DFT results

* Ni3Pd2Pt3Si4 (Pm), under uniaxial strain of +1% in the [001] direction: DFT-r2SCAN density of electronic states g(E) within roughly 0.4 eV on either side of the Fermi level 0.196 states/eV per atom
* Ga2ZnLi (P2/m), lattice fixed to that of LiCdGa2: DFT-r2SCAN density of electronic states g(E) within roughly 0.4 eV on either side of the Fermi level 0.327 states/eV per atom
* Sn3TiS4Se4 (C2/m), (010) plane strained biaxially by +3%: DFT (LDA) density of electronic states g(E) within roughly 0.4 eV on either side of the Fermi level 0.336 states/eV per atom, energy difference ΔE with respect to the unstrained lattice 9.183 meV atom⁻¹, average of the two in-plane principal stresses (tension taken as positive) 1.990 GPa
* TiWO4 (Pnc2): RPBE density of electronic states g(E) within roughly 0.4 eV on either side of the Fermi level 0.683 states/eV per atom
* AlMo4Se8 (F-43m): DFT-r2SCAN density of electronic states g(E) within roughly 0.4 eV on either side of the Fermi level 0.352 states/eV per atom, spin polarisation near the Fermi level -46.58 %, maximum local spin moment 0.239 Bohr magnetons
* hexagonal FeGe (P6/mmm), AFM stacking of FM (0001) layers: DFT-PBE density of electronic states g(E) within roughly 0.4 eV on either side of the Fermi level 0.782 states/eV per atom, maximum local spin moment 1.488 Bohr magnetons, relative energy vs. the run started from ferromagnetic order -10.73 meV per Fe atom [experimental value: FeGe (P6/mmm): ordered moment = 1.7 μB (for Fe, roughly)]
* Ge4S6TeSe (Pm), lattice fixed to that of Sn4S6TeSe: PBE+D3(BJ) density of electronic states g(E) within roughly 0.4 eV on either side of the Fermi level 0.287 states/eV per atom
* HgMg5 (P2/m), lattice fixed to that of Mg5Zn: DFT-PBE density of electronic states g(E) within roughly 0.4 eV on either side of the Fermi level 0.319 states/eV per atom
* Ga4CoTh (Cmcm), under uniaxial strain of -4.5% in the [001] direction: AM05 (remark: doubtful: the k-mesh, or the interpolation on it, may be too coarse) density of electronic states g(E) within roughly 0.4 eV on either side of the Fermi level 0.412 states/eV per atom
* MoSnInYS8 (I-4m2): DFT-PBEsol (remark: doubtful) density of electronic states g(E) within roughly 0.4 eV on either side of the Fermi level 0.195 states/eV per atom
* Fe2Sr3O5Br2 (I4/mmm), (001) plane strained biaxially by +0.5%: optB88-vdW (remark: not the ground state) density of electronic states g(E) within roughly 0.4 eV on either side of the Fermi level 0.337 states/eV per atom, spin polarisation near the Fermi level -24.87 %, maximum local spin moment 3.303 Bohr magnetons [experimental value: unstrained Fe2Sr3O5Br2 (I4/mmm): ordered moment = 4.08 μB (for Fe, 4 K, neutron powder diffraction)]
* Mo2WTaSi8 (Pmmm), (100) plane strained biaxially by +1.5%: DFT-r2SCAN density of electronic states g(E) within roughly 0.4 eV on either side of the Fermi level 0.199 states/eV per atom, energy difference ΔE with respect to the unstrained lattice 8.137 meV atom⁻¹, average of the two in-plane principal stresses (tension taken as positive) 6.363 GPa
* Ta3VSe10 (Pm): DFT-PBE density of electronic states g(E) within roughly 0.4 eV on either side of the Fermi level 0.503 states/eV per atom
* AlZr4N3 (P6_3/mmc): DFT (LDA) density of electronic states g(E) within roughly 0.4 eV on either side of the Fermi level 0.272 states/eV per atom
* Mo6SbS8 (R-3): GFN1-xTB (tight binding) density of electronic states g(E) within roughly 0.4 eV on either side of the Fermi level 0.520 states/eV per atom
* Ag6TeSe5 (P3m1), (0001) plane strained biaxially by -1.5%: DFT-PBE density of electronic states g(E) within roughly 0.4 eV on either side of the Fermi level 0.349 states/eV per atom, energy difference ΔE with respect to the unstrained lattice 2.952 meV atom⁻¹, average of the two in-plane principal stresses (tension taken as positive) -1.078 GPa